Ge2N4Si (Cc), neutral v_N (site 3 of 4), 28-atom host supercell, chemical potentials taken from the elemental phases by DFT (PBE) (remark: doubtful: it includes the strain energy of another functional's geometry) → ΔEf 2.78 eV
ordered Ta0.25Nb0.75Ru(010) slab (Cmmm), t_film = 6.0 Å by RPBE (remark: doubtful: it includes the strain energy of another functional's geometry) → surface energy σ 2.89 J/m^2
ScGaN2 (R-3m), neutral N vacancy, 28-atom cell, from the pure elements by DFT (PBE) → ΔEf 3.06 eV
AsIRh (P3m1), freestanding sheet, 1 layer thick by PBE+D3(BJ) → energy of cleavage 0.81 J/m^2
rhombohedral bismuth, Sn_Bi, x_Sn = 6.25% by DFT (PBE) (remark: doubtful) → density of states within about 0.4 eV of the Fermi energy 0.323 states/eV per atom
ordered Cd0.5Hg0.5Se0.5Te0.5(11-20) slab (P3m1), t_film = 8.9 Å by DFT (PBEsol) → ionization energy 5.42 eV
B11 AgTi (P4/nmm) by DFT (PBEsol) → E_f -0.08 eV per atom [lab value: formation enthalpy -3.199 kJ/mol, or -0.01658 eV/atom (powder, direct synthesis calorimetry)]
titanium orthosilicate (TiSiO4) (P2), Cl_O (site 2 of 6), site fraction 1/24 by DFT (PBEsol) → a-axis length 5.883 Å, lattice parameter b 5.362 Å, lattice constant c 9.291 Å, average nearest-neighbor distance at the 2-coordinate dopant site 2.335 Å, lattice volume change on a per-atom basis 2.351 %
ordered ZnS0.5Se0.5(10-10) slab (P63mc), t_film = 16.8 Å by DFT (PBEsol) → E_vac − E_CBM 4.03 eV
Al6MoTi (C2/m), Sn_Al (next to 8 Al, 3 Mo and 1 Ti), site fraction 1/18 by r2SCAN meta-GGA → density of states within about 0.4 eV of the Fermi energy 0.296 states/eV per atom
Co7Fe9 (Pm-3m), Pt_Fe (next to 8 Fe), site fraction 1/18 by SevenNet-0 (machine-learned potential) → substitution energy E_sub 0.26 eV
Bi2EuIn2 (P-3m1) by PET-OMat-S (machine-learned potential) (remark: without LO-TO splitting) → highest optical phonon frequency at Γ 103 cm⁻¹
β-MgCl2 (P-3m1), S substituting for Cl, under +1% of biaxial strain in the (0001) plane, 1 in 36 by rVV10 → net spin magnetic moment per cell 1 Bohr magnetons, highest spin magnetic moment among all atomic sites 0.542 Bohr magnetons
magnesium metagermanate (MgGeO3) (C2/m), In_Ge, x_In = 16.7% by DFT (PBEsol) (remark: doubtful) → net spin magnetic moment per cell 0.998 Bohr magnetons, highest spin magnetic moment among all atomic sites 0.342 Bohr magnetons
GaRu3 (P63/mmc), neutral Ga_Ru, 24 atoms/cell by DFT (PBEsol) → average outward breathing displacement of the defect's nearest neighbours 0.005 Å, largest host-atom relaxation distance 0.077 Å
CGe2Si (P-4m2), Al_Ge, site fraction 1/16 by SevenNet-0 (machine-learned potential) (remark: doubtful: it relaxed to a cell whose proportions differ from the given one's by over 8%) → substitution energy E_sub -0.68 eV
HfPt3Se8 (P2/m) by PBE+D3(BJ) → density of states within about 0.4 eV of the Fermi energy 0.207 states/eV per atom
InSe (R3m), sheet, 1 layer by PBE+D4 → energy of cleavage 0.31 J/m^2
NiPt, (110) surface slab, ~8 Å thick ({100} of the parent cubic lattice), outermost Pt replaced by Cu by DFT (PBE) → magnetization M 0.39 μB/atom
rutile tungsten dioxide(001) slab, t_film = 4.1 Å by DFT (PBE) → electron work function 3.19 eV [lab value: WO2 (P21/c): work function 4.95 eV]
scandium aluminate (ScAlO3) (R3c), (11-20) surface, t_film = 10.2 Å by DFT (PBEsol) → ionization energy 6.68 eV
bismuth telluride chloride (BiTeCl) (P63mc), neutral Li_i, -1% biaxial epitaxial strain on (0001) (ordered-phase indexing), 24-atom simulation cell, elemental phases as reference by PBEsol+D3(BJ) (remark: doubtful: it includes the strain energy of another functional's geometry) → ΔEf -1.17 eV
ordered HgS0.5Se0.5 (P3m1), Br_Se, site fraction 1/9 by DFT (PBE) (remark: doubtful: it includes the strain energy of another functional's geometry) → substitution energy E_sub -0.36 eV
ordered GaP0.6As0.2Sb0.2 (Cm), neutral v_P (site 3 of 3), 30 atoms/cell by r2SCAN meta-GGA → theoretical energy gap between occupied and unoccupied states 0.000 eV
SSe5Sn3, neutral v_Se (site 1 of 5) in a sheet, 27 atoms/cell by DFT (PBEsol) (remark: doubtful) → E_vac − E_CBM 5.07 eV
Fe2PdPt (P4/mmm) by PET-OMat-S (machine-learned potential) → E_f -0.15 eV per atom
CdSTe5Zn5 (P3m1), In_Cd, site fraction 1/4 by DFT-LDA (remark: doubtful: the moment doesn't fit the electron count, so bands are partly filled on this k-mesh) → net spin magnetic moment per cell 0.553 Bohr magnetons, highest spin magnetic moment among all atomic sites 0.153 Bohr magnetons
ordered TiSi0.5Ge0.5 (C2/m) by SCAN → theoretical E_gap 0.00 eV
C4Ta3W (Pm-3m) by r2SCAN meta-GGA → highest phonon frequency at q = 0 for the cell used in the calculation 625.9 cm⁻¹
ordered Zr0.4Ti0.6N (I4/mmm), C_N (next to 1 Ti and 5 Zr), x_C = 10% by WC → density of states within about 0.4 eV of the Fermi energy 0.397 states/eV per atom
K2P3Pb (R-3m) by PET-OMat-S (machine-learned potential) → B0 38 GPa
Al4As2PSb (Cm) by WC (remark: doubtful) → me* 0.32 m_e